When the point defect Sn$_{\mathrm{Ge}}$ in orthorhombic ZnGeN$_2$ (1/8 substitution) is calculated with DFT-HSE06, the theoretical widest gap in the density of states around E$_F$ is 2.968 eV and the theoretical highest occupied to lowest unoccupied eigenvalue gap is 2.968 eV. As measured, undoped ZnGeN2 (orthorhombic, Pna21) has a band gap of 3.3 eV.
When the point defect Zn$_{\mathrm{Cd}}$ in ordered Mg$_{0.25}$Cd$_{0.25}$Hg$_{0.5}$Se (I-42m, #121) (1/4 substitution) is calculated with DFT-PBEsol, the theoretical widest gap in the density of states around E$_F$ is 0.201 eV and the theoretical highest occupied to lowest unoccupied eigenvalue gap is 0.201 eV.
When the point defect V$_{\mathrm{Zn}}$[0] (site 2 of 2) in ordered Mg$_{0.5}$Zn$_{0.5}$O (Cmmm, #65) (24-atom simulation cell) is calculated with DFT-HSE06 (remark: doubtful: the moment doesn't fit the electron count, so bands are partly filled on this k-mesh), the theoretical widest gap in the density of states around E$_F$ is 2.342 eV, the theoretical highest occupied to lowest unoccupied eigenvalue gap is 0.000 eV, the cell spin magnetic moment is 1 Bohr magnetons and the largest atomic spin magnetic moment is 0.196 Bohr magnetons. As measured, Mg0.5Zn0.5O (alloy) has a band gap of 4.5 eV (film).
We ran DFT-r2SCAN on the point defect V$_{\mathrm{Ga}}$[0] (site 4 of 7) in Ga$_7$PAs$_6$ (Cm, #8) (42-atom simulation cell) and found that its theoretical widest gap in the density of states around E$_F$ is 1.038 eV and its theoretical highest occupied to lowest unoccupied eigenvalue gap is 0.000 eV.
When the point defect P$_{\mathrm{Se}}$ (4-fold site) in Sr$_2$SnSe$_4$ (Ama2, #40) (1/16 substitution) is calculated with DFT-PBEsol, the theoretical widest gap in the density of states around E$_F$ is 0.998 eV and the theoretical highest occupied to lowest unoccupied eigenvalue gap is 0.143 eV.
When a neutral Ga vacancy (site 1 of 2) in Ga2AlN3 (Cc) (36-atom cell) is calculated with HSEsol, the theoretical widest gap in the density of states around E$_F$ is 1.623 eV, the theoretical highest occupied to lowest unoccupied eigenvalue gap is 0.538 eV, the cell spin magnetic moment is 3 Bohr magnetons and the largest atomic spin magnetic moment is 0.589 Bohr magnetons. In the lab, Ga2AlN3 (alloy, P63mc) shows a band gap of 4.09 eV (film, photoluminescence peak).
We ran SCAN on the point defect Se$_{\mathrm{Te}}$ in ordered MoS$_{1.5}$Te$_{0.5}$ (P-3m1, #164) (1/6 substitution) and found that its theoretical widest gap in the density of states around E$_F$ is 0.321 eV and its theoretical highest occupied to lowest unoccupied eigenvalue gap is 0.321 eV.
When tetragonal SrTiO3 (I4/mcm) is calculated with DFT-HSE06, the theoretical widest gap in the density of states around E$_F$ is 3.323 eV and the theoretical highest occupied to lowest unoccupied eigenvalue gap is 3.323 eV. Measurements on SrTiO3 (I4/mcm) find a band gap of 3.26 eV (perovskite, single crystal, 3 K, optical absorption).